Calculated properties

crystal, space group, case, method, remark, result, experimental value
β-ZrSi, Cmcm, axes c < a < b, r2SCAN, -, unit-cell edge length a 3.769 angstrom; b-axis lattice constant 9.945 angstrom; lattice parameter c 3.760 angstrom, "a = 3.752, b = 9.9, c = 3.749 Å (powder, Debye-Scherrer X-ray diffraction, on the paper's own axes)"
wurtzite AlN in which Zn replaces 4.17% of the cations and O replaces 4.17% of the anions, -, "zero external stress, random alloy modelled by one Al46Zn2N46O2 SQS", LDA, not checked against measurements, cell parameter a 3.092 angstrom; lattice constant c 4.954 angstrom, -
SiO2 (amorphous), -, "one CO2 molecule, bottleneck geometry for a single cell: centre to nearest atom of the empty glass 2.31 Å, ring composition 8 Si and 8 O, shortest guest–glass separation C···O 2.62 Å", transition-state theory on r2SCAN+rVV10, not checked against measurements; a learned potential made the glass; uncertain by an order of magnitude or more; a real film may be far more permeable, "log10(P in mol/m/s/Pa) for the given cell, dilute-gas regime, 200 °C -23.8; log10(P in mol/m/s/Pa) for the given cell, dilute-gas regime, 400 °C -21.4; log10(P in mol/m/s/Pa) for the given cell, dilute-gas regime, 900 °C -18.9", -
the gas-phase reaction NiCl2(cod) → NiCl2 + cod, -, "cod: 1,5-cyclooctadiene", r2SCAN-D4//PBE0-D3(BJ), not checked against measurements; a ground state's spin is unsure, bond dissociation enthalpy at 298 K 131.7 kJ mol⁻¹, -
Ir_2 cluster on TiN(111) with NH at 100% of the next-layer N sites, -, "most stable cluster geometry obtained, surface reaction not included", RPBE, the same calculation in r2SCAN+rVV10 missed its lab check; rests on an intact structure that is metastable against reacting with the surface; an idealized termination, "−E_form per atom of the adsorbed cluster, relative to isolated adatoms (positive = stable) 0.62 eV; dissociation energy for loss of one atom as an isolated adatom 1.25 eV; ΔE per atom relative to bulk metal 3.54 eV; cohesive energy per atom of the adsorbed cluster, including its bonding to the surface, vs. free atoms (positive = bound) 2.99 eV", -
fluorine-passivated wurtzite ZnO(10-10) with 11.9 fluorine atoms per nm², -, "ligand transfer F* + Al(CH3)3 → CH3* + AlF(CH3)2, which hands CH3 to a top Zn atom (originally bonded to 4 F and 1 O), 1.34 nm² supercell", HSE06-D3(BJ)//r2SCAN+rVV10, "not checked against measurements; the surface is metastable, as it has a lower form", "adsorption energy before reaction (negative if bound) -1.16 eV; energy change of reaction, separated reactants to products after desorption -0.50 eV; final-state energy before desorption, relative to the separated reactants -1.99 eV; reaction energy of the product desorption step 1.48 eV; reaction energy with the surface in its lowest-energy configuration found, separated reactants to separated products -0.60 eV", -
LaPt2B, P6_222, after r2SCAN structural relaxation, LAK + Boltzmann transport with a constant relaxation time, the same calculation in r2SCAN missed its lab check on Hall coefficients for a constant mean free path; a component's sign depends on the scattering that is assumed, "ordinary R_H (B ∥ a, B → 0, 295 K) -3.44 ×10⁻¹⁰ m³/C; normal Hall coefficient at 295 K in a weak magnetic field parallel to c (negative for n-type conduction) -23.0 ×10⁻¹⁰ m³/C; ordinary Hall effect (OHE) coefficient averaged over orientations at 295 K (weak field, negative for electrons) -9.96 ×10⁻¹⁰ m³/C", -
dissociative electron attachment to gas-phase WOCl3 yielding WCl3⁻ + O, -, -, CCSD(T)//ωB97X-D3(BJ), not checked against measurements; a large triples correction, reaction threshold energy from thermochemistry at 0 K 5.21 eV, -
B4C (boron carbide), Cm, interstitial Al (Al_i), DD-RSH-CAM, a lower state may be missing; a charge may not be stable; a further charge may be stable; this method missed its lab check, lowest stable charge state q -3 e, -
wurtzite AlN, P63mc, "O on N's site, in its lowest form at each charge", HSE06, not checked against measurements, (+1/-1) thermodynamic transition level above the valence band edge 5.15 eV; rate of change with pressure of E_T − E_V for the (+1/-1) level 19 meV/GPa; pressure coefficient of E_C − ε(+1/-1) 25 meV/GPa, -
the reaction SiC* → C* + Si* on Si-terminated CoSi2(111), -, -, harmonic transition-state theory on RPBE//rev-vdW-DF2, -, "200 °C forward rate constant, log10(k/s⁻¹) 2.2; 300 °C forward rate constant, log10(k/s⁻¹) 4.0; 400 °C forward rate constant, log10(k/s⁻¹) 5.3", -
the gas-phase dissociation Hf(OH)4⁺ → Hf(OH)3 + OH⁺, -, -, ωB97M-V//ωB97X-D3(BJ), not checked against measurements, dissociation energy (T = 0 K) 8.18 eV, -
•Si≡N3 defect near the interface of Si3N4 on polar-face GaN, -, "1.0 Å into the amorphous Si3N4 from interface 2, the N face, (000-1), of GaN against Si3N4, total charge 0, reaction: Si-H + H2O → Si-OH + H2", r2SCAN+rVV10, one path at one site in one model; not checked against measurements, E(initial) w.r.t. isolated passivated site (q = 0) + gas-phase H2O -0.45 eV; TS energy vs. isolated neutral passivated site + H2O(g) 1.38 eV; final-state energy minus the summed energies of the separate neutral passivated site and gas-phase H2O molecule -0.12 eV, -
"adsorption system of WF6 on hydroxylated ZrO2(-111) (monoclinic phase), 4.5 bridging OH nm^-2", -, "undissociated, 0.75 molecules/nm²", r2SCAN+rVV10, a bond of the surface opens, "substrate deformation energy E_def,sub 2.13 eV; deformation energy of the adsorbate 4.74 eV; adsorbate-surface interaction energy E_int at the adsorbed geometry -9.73 eV; nonlocal correlation contribution to the adsorption energy (dispersion) -0.51 eV", -
Te_Se defect in a free-standing GaSe monolayer, -, -, r2SCAN+rVV10, not checked against measurements, ΔH_f for q = 0 with solid Te and solid Se as reservoirs 0.64 eV, -
reaction Cu(hfac)2* → Cu(CF3C(O)CC(CF3)O)(hfac)* + H* on Al-terminated θ-CuAl2(001) precovered with 2.7 CH3 per nm², -, "1.83 nm² cell, hfac: hexafluoroacetylacetonate", harmonic transition-state theory on rev-vdW-DF2, "this method missed its lab check on clean surfaces' barriers; the barrier may be too high, as the path starts above the reactants' lowest state; the surface itself rearranges; may be too fast, as any rise to the separated fragments isn't counted", "log10 of the probability of reaction per impinging gas molecule at 300 °C, provided the layer does not block it 0.0", -
Ru2Al3, I4/mmm, "oxygen atoms inserted at random interstitial positions, N_defects/N_sites = 6.0/100", PBEsol, "a cell changed shape, which a film might not allow", "RMS atomic displacement from lattice sites 0.19 angstrom; largest principal strain against the perfect crystal at equal volume (in any cell, uncertain by up to 2 points) 4.4 %; average CN (interstitial–Al) 3.1; average CN (interstitial–Ru) 0.9", -
chlorinated m-HfO2(-111) with 9.2 Cl/nm², -, "reaction Hf(C2H5)2* + Cl* + C2H6(g) → Hf(C2H5)3* + HCl(g) at a top Hf atom (originally bonded to 4 O and 3 Cl), 1.31 nm² supercell", HSE06-D3(BJ)//r2SCAN+rVV10, not checked against measurements; includes the strain of a crowded layer; may include a rearrangement of the surface, energy change on ligand uptake 2.68 eV, -
Ruddlesden-Popper form of Sr2ZrO4, -, "film with 0% biaxial strain in the (001) plane, P42/ncm symmetry, ideal Ruddlesden-Popper frame with a ≤ b, single-domain state at constant strain and 0 K", LDA, not checked against measurements, out-of-plane dielectric constant between fields of ±1 MV/cm 14.6; induced out-of-plane polarisation at a field of 1 MV/cm 1.21 μC cm⁻²; energy density ∫E dP on charging to 1 MV/cm along the surface normal 0.60 J/cm³, -
an isolated pair of neutral H and Zr atoms, -, "lowest electronic state found, spin-unrestricted", scalar-relativistic r2SCAN, "spin-contaminated, so the true ground state's may differ", N↑ − N↓ at 0.8 Å separation 1; N↑ − N↓ at 0.9 Å separation 1; N↑ − N↓ at 1 Å separation 1; N↑ − N↓ at 1.1 Å separation 1, -
HfO2 on SiO2/Si(001), -, "Si atom (bonded to 1 O at 1.65 Å, 1 Br at 2.24 Å and 2 Si at 2.29 to 2.31 Å; bonded to the added Br; 0.8 Å into the Si from the Si/SiO2 interface at the channel's upper face) at a Si dangling bond (backed by two Si and one O) with added Br (charge 0; 0.2 Å into the Si from the Si/SiO2 interface at the channel's upper face) in a stack", HSE06 ΔSCF, atoms' shifts narrowly missed their lab check; one small model of the interface; the frozen core made Si's shifts 12% too large in test molecules, Si 2p binding energy minus its mean over interior atoms of the silicon without the defect 1.60 eV, -
wurtzite AlN with 50% Ga on the cation sublattice, -, "zero external stress, random alloy modelled by one Al24Ga24N48 SQS", r2SCAN+rVV10, this method missed its lab check, kt² 3.2 %, -
the aqueous equilibrium [Ir(NH3)3(H2O)3]³⁺ + NH3 ⇌ [Ir(NH3)4(H2O)2]³⁺ + H2O, -, -, ωB97M-V/SMD//B3LYP-D4 with no outer waters, this method missed its lab check; the method's mean absolute error on like measurements is 8.1 log units, log K for binding at 25 °C 11.7; ΔG°_rxn(25 °C) -66.8 kJ mol⁻¹, -
"In-Ga-Zn oxide (amorphous, 2:1:3 metal atomic ratio)", -, "O atom (bonded to 2 In and 2 Zn at 1.96 to 2.51 Å), no defects, quench #2", r2SCAN with semicore states, "such values missed their lab check; a learned potential made the glass; the sign means little, as η is near 1", ¹⁷O QCC (C_Q) 3.10 MHz, -
the asymmetric 48.2° grain boundary (5 -7 1)/(-1 -1 1) (Σ15) in L12 Zr3Al, -, -, RPBE, not checked against measurements, grain boundary energy (γ_gb) 0.8 J m⁻², -
polar orthorhombic (Pca21) ZrO2 with Ta on 3.12% of the cation sites and N on 1.56% of the anion sites, -, "mechanically free, single Zr31TaO63N SQS, monodomain, long axis as 1, polarization as 3, sign of P taken from the fluorite reference", LDA, not checked against measurements, e33 piezoelectric coefficient -1.71 C/m²; e31 piezoelectric coefficient -1.28 C/m²; e32 piezoelectric coefficient -1.73 C/m²; e15 piezoelectric coefficient -0.21 C/m²; e24 piezoelectric coefficient 0.79 C/m², -
polar orthorhombic (Pca21) HfO2 with Al on 6.25% of the cation sites and compensating vacancies on 1.56% of the O sites, -, "(001) film at +2% biaxial strain, one quasi-random Hf30Al2O63 cell, single domain, axis 1 the long one and 3 along the polarization as counted from fluorite", PBEsol, not checked against measurements, elastic tensor component C11 224 GPa; elastic tensor component C22 347 GPa; elastic tensor component C33 354 GPa; elastic tensor component C23 114 GPa; elastic tensor component C13 72 GPa; elastic tensor component C12 66 GPa, -
gaseous MoH(CO)4, -, name: tetracarbonylhydridomolybdenum, ωB97M-V//ωB97X-D3(BJ), spin-contaminated, weight of Mo-centered 4d orbitals in the vertical-ionization hole orbital 63 %; weight of C-centered 2p orbitals in the vertical-ionization hole orbital 16 %; weight of O-centered 2p orbitals in the vertical-ionization hole orbital 12 %; weight of C-centered 2s orbitals in the vertical-ionization hole orbital 5 %; hole-orbital RMS radius (vertical ionisation) 1.8 angstrom, -
the gas-phase reaction Pt(OAc)2 → Pt(OAc) + OAc, -, -, a collision-limit estimate on ωB97M-V//PBE0-D3(BJ), not checked against measurements, upper-limit estimate of log10(k_∞ / s⁻¹) at T = 200 °C -28.9; upper-limit estimate of log10(k_∞ / s⁻¹) at T = 300 °C -20.2; upper-limit estimate of log10(k_∞ / s⁻¹) at T = 400 °C -14.0, -
SiH(CH3)3* → Si(CH3)3* + H* on Ir(111) already carrying 11.6 × 10¹⁴ F adatoms/cm², -, supercell area of 1.03 nm², rev-vdW-DF2, this method missed its lab check on clean surfaces' barriers; the clean surface's value is doubtful; it binds differently on the clean surface, ΔE_TS relative to the clean surface (gas-phase reference for both) -1.87 eV, -
"nitrogen incorporated in place of oxygen in an amorphous oxide of In, Ga and Zn in the atomic ratio 1:1:2", -, "on a threefold-coordinated O site with Zn (1.92, 1.95 Å) and In (2.11 Å) neighbors in the pristine host", HSE06 (relaxed in HSE06), "a learned potential made the glass; not checked against measurements, and a related check on crystals missed; one site in one model", (0/-1) thermodynamic transition level below the conduction band edge 0.79 eV; (0/-1) thermodynamic transition level above the valence band edge 1.77 eV, -
gas-phase abstraction Ni(EtCp)2 + H → Ni(cyclo[C(CHCH3)CHCHCHCH])(EtCp) + H2, -, -, transition-state theory with Eckart tunneling on r2SCAN-D4//ωB97X-D3(BJ), not checked against measurements, "log10 rate constant (cm3 molecule-1 s-1, 100 °C, high-P limit) -11.6; log10 rate constant (cm3 molecule-1 s-1, 200 °C, high-P limit) -11.6; log10 rate constant (cm3 molecule-1 s-1, 300 °C, high-P limit) -11.5; log10 rate constant (cm3 molecule-1 s-1, 400 °C, high-P limit) -11.4", -